DFT results

formula & space group & system & method & remark & top optical phonon [cm⁻¹] & experimental value \\
\hline
cobalt platinum nickel silicide (CoPt2NiSi4) & Pm, #6 & - & SevenNet-0 (machine-learned potential) & without LO-TO splitting & 378 & - \\
Hf2SSe3 & C2, #5 & - & MACE-MPA-0 (machine-learned potential) & without LO-TO splitting & 350 & - \\
GeO6SnZn2 & R3, #146 & - & rigid-ion Morse (force field) & without LO-TO splitting & 842 & - \\
2H-GeSi & - & ε_biax = +1.6% in the (10-10) plane & PBE & without LO-TO splitting & 390 & Si0.5Ge0.5 (diamond-type random alloy, Fd-3m): highest zone-centre phonon = 490 cm⁻¹ (film, 300 K, Raman scattering) \\
titanium nitride (TiN) & - & - & LDA & without LO-TO splitting & 553 & - \\
SiTi & Fm-3m, #225 & -1.5% (001) biaxial strain, out-of-plane dimension fixed & r2SCAN & without LO-TO splitting & 427 & - \\
Ba2AlTaO6 & P4/mmm & - & MACE-MPA-0 (machine-learned potential) & without LO-TO splitting & 657 & - \\
STeZn2 & P-4m2, #115 & -2.25% (110) biaxial strain, out-of-plane dimension fixed & Stillinger-Weber (force field) & without LO-TO splitting & 442 & - \\
titanium molybdenum silicide (Ti3MoSi4) & Pmmm, #47 & - & LDA & without LO-TO splitting & 414 & - \\
C11b MoSi2 & - & uniaxial ε_[001] = +2.4%, ε⊥ = 0 & PBE & without LO-TO splitting & 388 & unstrained MoSi2 (I4/mmm): highest zone-centre phonon = 440 cm⁻¹ (Raman scattering) \\
scandium lead tantalum oxide (ScPb2TaO6) & Amm2, #38 & - & SevenNet-0+D3(BJ) (machine-learned potential) & without LO-TO splitting & 740 & ScPb2TaO6 (Fm-3m): highest zone-centre phonon = 823 cm⁻¹ (single crystal, Raman scattering) \\
Cl6CuK2Sb & Fm-3m, #225 & - & SevenNet-l3i5 (machine-learned potential) & without LO-TO splitting & 274 & - \\
3R-WS2 & R3m & -2.25% biaxial strain in the (0001) plane, other dimensions held & PBE+D3(BJ) & without LO-TO splitting & 442 & unstrained WS2 (P63/mmc): highest zone-centre phonon = 438.3 cm⁻¹ (powder, 300 K, infrared reflectance) \\
intermetallic Ti2RuCu & P4mm, #99 & - & PET-OMat-S (machine-learned potential) & without LO-TO splitting & 294 & - \\
lanthanum copper molybdenum oxide (LaCuMo2O6) & P4/mmm, #123 & - & PBE & without LO-TO splitting & 648 & - \\
VF2 & P42/mnm & -1% biaxial strain in the (001) plane & PBE+U & without LO-TO splitting & 485 & - \\
C15 Ir2Y & Fd-3m, #227 & ε_biax = -0.5% in the (001) plane & PBEsol & without LO-TO splitting & 228 & - \\
B2 CoFe & Pm-3m, #221 & - & PBEsol & without LO-TO splitting & 258 & - \\
Bi2SeTe2 & R-3m, #166 & ε_biax = -1.5% in the (0001) plane & SevenNet-0+D3(BJ) (machine-learned potential) & without LO-TO splitting & 149 & unstrained Bi2SeTe2 (R-3m): highest zone-centre phonon = 157.7 cm⁻¹ (8 K, Raman scattering) \\
ZrNbN2 & P-6m2 & - & PBEsol & without LO-TO splitting & 650 & - \\
CdSSeZn & Pmm2, #25 & - & PBE & without LO-TO splitting & 255 & - \\
CSi3 & P-4m2, #115 & at a pressure of 3 GPa & GFN1-xTB (tight binding) & without LO-TO splitting & 541 & - \\
LuYSc2O6 & P4/mmm & - & MACE-MPA-0 (machine-learned potential) & without LO-TO splitting & 827 & - \\
Hf3Zr2N5 & R-3m & - & SevenNet-0 (machine-learned potential) & without LO-TO splitting & 488 & - \\